Computed values

formula & space group & case & method & remark & result & expt. \\
\hline
AlNaSi & P4/nmm & -1% biaxial strain in the (001) plane & PBEsol & - & density of states within about 0.2 eV of the Fermi level 0.156 states/eV per atom; energy relative to the unstrained cell 1.782 meV/atom; mean in-plane stress, positive in tension -1.171 GPa & - \\
UIrSb & F-43m & - & PBEsol & - & net magnetic moment 0.7 μB per atom & - \\
Cl6CuNa2Sn & R3 & - & PBEsol & without LO-TO splitting & highest zone-center phonon frequency 237 cm⁻¹ & - \\
Ge4SeTe3 & Pm & -0.8% uniaxial strain along [100] & HSE12s & - & calculated smallest direct gap 0.564 eV & - \\
C3Pb7Si2 & P3m1 & - & r2SCAN & - & calculated band gap 0.0 eV & - \\
SrO2 (strontium peroxide) & Pnma & +1.5% biaxial strain in the (010) plane & PBEsol & doubtful & hole mass (harmonic mean over directions) 1.561 m_e & - \\
CrPt5 & P4/mmm & - & WC & - & net magnetic moment 0.1 μB per atom & - \\
TiNbMo14 & Cmmm & +3% uniaxial strain along [001] & PBEsol & doubtful & energy relative to the unstrained cell 11.71 meV/atom & - \\
Ac2H4O & R-3m & - & r2SCAN & - & calculated band gap 2.8 eV & - \\
C8H6N2O2S4 & P-1 & at 0.5 GPa & r²SCAN+D3(BJ) & - & volume 12 Å³ per atom & C8H6N2O2S4 (P-1) at ambient pressure: volume = 12.81 Å³/atom (298 K, diffraction) \\
N3PZn2 & Cmc2_1 & - & HSE06 & - & calculated smallest direct gap 5.007 eV & - \\
Ti3Ru3IrPt2Sn3 & Imm2 & +2.25% uniaxial strain along [100] & SG4 & - & calculated band gap 0.0 eV & - \\
CdLa2MnO6 & R3 & R3 order with 57% unlike pairs & AM05 & doubtful: it includes the strain energy of another functional's geometry & formation energy -2.6 eV per atom & - \\
NaFeO6I & P312 & at 5 GPa & r2SCAN & - & net magnetic moment 0.2 μB per atom & - \\
B3N4Sc & Cm & - & RPA@r²SCAN & - & formation energy -1.0 eV per atom & - \\
SrNiSn3 & I4mm & - & r2SCAN & - & density of states within about 0.2 eV of the Fermi level 0.332 states/eV per atom & - \\